formula  space group  theory  volume [Å³ per atom]  experiment
Cu1 Ge2 O6 Sn1  R3, #146  rVV10  12.1  -
B1 CdO  -  PBEsol  12.9  volume = 12.95 Å³/atom (diffraction)